First-principles data

compound; space group; case; method; remark; net magnetic moment [μB/atom]; measured
CuMnV2S7; C2; -; DFT (PBE); -; 0.37; -
V2WMoSe8; P-6m2; -; LDA+U; -; 0.17; -
tetragonal TiNb3Co4; P4/mmm, no. 123; +2% biaxial strain in the (001) plane, other dimensions held; PW91; -; 0.78; -
VSnS4; P2/m; -; DFT-LDA; not the ground state; 0.00; -
tetragonal HoCoCd2Ga3; P-4m2, no. 115; -; DFT (PBE); -; 0.53; -
NiO; -; sheet, +1% biaxial strain in its plane; DFT (PBE); -; 0.57; -
orthorhombic CoFePt2Ni4; Pmmm, no. 47; -; DFT (PBE); -; 1.02; -
Sr2RuPbO6; P4/mmm; -; DFT (PBEsol); -; 0.24; -
triclinic Rb2KFe3O6; P-1, no. 2; -; r2SCAN meta-GGA; -; 0.42; -
rhombohedral LaCr3B4O12; R32, no. 155; -; PBE+U; -; 0.45; -
tetragonal BaYAgCuO5; P4mm, no. 99; +1% biaxial strain in the (001) plane, other dimensions held; SCAN; -; 0.10; -
rhombohedral W3Mo3Co7; R3m, no. 160; +1% uniaxial strain along [0001]; DFT (PBEsol); -; 0.14; -
hexagonal MnNiP; P-62m, no. 189; +1.6% biaxial strain in the (11-20) plane, other dimensions held; DFT (PBEsol); -; 0.76; -
VNbO4; Cmmm; spins alternating (110) planes; PBE+U; -; 0.00; -
rhombohedral Mn2SeTe; R3m, no. 160; spins alternating (10-10) planes; DFT (PBE); -; 0.00; -
trigonal Fe2Ni; P-3m1, no. 164; -3.6% biaxial strain in the (0001) plane; DFT-LDA; -; 1.76; -
monoclinic CrFeCl4; Cm, no. 8; -1.2% biaxial strain in the (001) plane; DFT-LDA; -; 1.31; -
fct CoPt; -; spins alternating (100) planes; DFT (PBE); -; 0.00; CoPt (P4/mmm): net moment = 1.2 μB/atom
Ba2TiRuO6; Fm-3m; -; LDA (VWN); -; 0.14; -
PdNi3; Pmmm; -; BLYP; -; 0.54; Ni0.75Pd0.25 (alloy, Fm-3m): saturation moment per atom = 0.59 μB
monoclinic Sr2MnGa3O8; P2_1, no. 4; -; r2SCAN meta-GGA; -; 0.29; -
monoclinic SrCoSn2O6; C2/c, no. 15; -; PBE+U; -; 0.30; -
rhombohedral Na3Li2CoF8; R-3m, no. 166; -; r2SCAN meta-GGA; -; 0.29; -
orthorhombic FeNi2Sn7; Fmm2, no. 42; -; DFT (PBE); -; 0.10; -